PdNiCuIn [I-4m2] by r2SCAN => density 10.09 g/cm³, mean distance to the nearest neighbour 2.677 Å, lattice constant a 3.960 Å, lattice constant c 7.209 Å, mean distance from the In site to its 12 nearest neighbours 2.718 Å
Cd5Se3Te2 [R3m], +1.5% uniaxial strain along [0001], other dimensions held by MACE-MPA-0 (machine-learned potential) (remark: without LO-TO splitting) => top optical phonon 174 cm-1
GaAl2As3 [Imm2], at 2 GPa by r2SCAN => lowest optical phonon at the zone centre (negative if imaginary) 84.50 cm⁻¹, mean lattice thermal conductivity at 300 K 50.10 W/(m K), mean lattice thermal conductivity at 300 K with a single isotope of each element 50.80 W/(m K)
Sr2YSbO6 [C2/m] by HSE06 => mean electron mass 0.40 m_e
InAsO4 [Cmcm] by HSE06 => lowest optical phonon at the zone centre (negative if imaginary) 93.02 cm⁻¹
Ti2TaNbCu8 [C2/m] by r2SCAN => computed band gap 0.00 eV
KRb2CuO2 [I4/mmm] by PBEsol => shear modulus (Hill average) 11.57 GPa, Young's modulus (Hill average) 30.91 GPa, elastic constant C11 54.56 GPa, elastic constant C12 10.08 GPa, elastic constant C13 17.00 GPa
Be2HgZnSe4 [Cm], +3.6% shear strain between [100] and [010] by PBEsol => computed band gap 1.06 eV
Ca4N2HBr [R-3m] by HSE12 => computed smallest direct gap 3.584 eV
HfTiIn [P4/nmm] by PET-OMat-S (machine-learned potential) => shear modulus (Hill average) 21.22 GPa, Young's modulus (Hill average) 58.86 GPa, elastic constant C11 108.3 GPa, elastic constant C12 85.13 GPa, elastic constant C13 50.44 GPa, elastic constant C33 202.3 GPa
Pb2Fe2OS2F2 [I4/mmm], at 4 GPa by MS0 => net moment 0.86 μB/atom
Bi2S3 [R-3m] by HSE06+D3 => volume 26.4 Å³/atom; vs measured: Bi2S3 (Pnma): volume 25.35 Å³/atom (diffraction)
Ir6Al2B [Fm-3m] by rev-vdW-DF2 => density of states within about 0.2 eV of the Fermi level 0.574 states/eV per atom
In4AlAs3Sb2 [R3m] by PBEsol => density of states within about 0.2 eV of the Fermi level 0.040 states/eV per atom, shear modulus (Hill average) 24.23 GPa, Young's modulus (Hill average) 62.79 GPa, elastic constant C11 86.54 GPa, elastic constant C12 35.26 GPa, elastic constant C13 30.09 GPa
GeNb3C3Sn [Pmm2], +1.5% biaxial strain in the (001) plane, other dimensions held by LDA => density of states within about 0.2 eV of the Fermi level 0.509 states/eV per atom
Cu2SiO3 [Cmc21], -0.8% biaxial strain in the (100) plane by r2SCAN+D3(BJ) => energy relative to the unstrained cell 0.930 meV/atom, mean in-plane stress, positive in tension -1.205 GPa
Ba4SrTe5 [I4/mmm] by r2SCAN (remark: doubtful) => mean electron mass 0.39 m_e
Au4Cu2Ga [I4/mmm] by r2SCAN => density of states within about 0.2 eV of the Fermi level 0.278 states/eV per atom
Fr2MnI2Cl4 [I4/mmm], +1% biaxial strain in the (001) plane, other dimensions held by r2SCAN+rVV10 => computed band gap 0.33 eV
BaMgAg2In2 [P-3m1] by r2SCAN => density of states within about 0.2 eV of the Fermi level 0.469 states/eV per atom, Drude plasma energy (mean over directions) 4.696 eV, Drude plasma energy (in the basal plane) 5.593 eV, Drude plasma energy (along c) 1.899 eV, resistivity times mean free path, ρλ (mean over directions) 17.32 10⁻¹⁶ Ω m², resistivity times mean free path, ρλ (in the basal plane) 12.53 10⁻¹⁶ Ω m²
GaB3As3P [P3m1] by MS1 => computed band gap 0.00 eV
IrAgCu3 [Cm], +1.2% biaxial strain in the (001) plane by HSE12s => density of states within about 0.2 eV of the Fermi level 0.416 states/eV per atom, energy relative to the unstrained cell 3.991 meV/atom, mean in-plane stress, positive in tension 3.617 GPa
CuAu-ordered AgInS2 by r2SCAN => volume 24.5 Å³/atom; vs measured: AgInS2 (R-3m): volume 19.76 Å³/atom (diffraction)
Ti4LiCu [Cmmm] by PBEsol => volume 15.3 Å³/atom
ScAu2Zn [P4/mmm] by OFR2 => computed band gap 0.00 eV
CsSnBr3 [R-3c] by PET-OMAD-S (machine-learned potential) => volume 37.7 Å³/atom
WRuNi2 [I4/mmm] by MACE-MPA-0 (machine-learned potential) (remark: without LO-TO splitting) => top optical phonon 213 cm-1
GaAlN2 [Pmmn], -1% biaxial strain in the (100) plane by PET-OMat-S+D3(BJ) (machine-learned potential) => energy relative to the unstrained cell 3.455 meV/atom, mean in-plane stress, positive in tension -6.307 GPa
CoAlGe [P4/nmm], +2% biaxial strain in the (110) plane by HSE06 (remark: without LO-TO splitting) => top optical phonon 341 cm-1
SnGe [P-6m2], -0.75% uniaxial strain along [0001] by MS0 => density of states within about 0.2 eV of the Fermi level 0.033 states/eV per atom
Ti6Hf2NbIn3 [Cmmm] by PBEsol => energy of formation -0.12 eV/atom
SnSiO4 [P2221] by rigid-ion Morse (force field) => lowest optical phonon at the zone centre (negative if imaginary) -77.49 cm⁻¹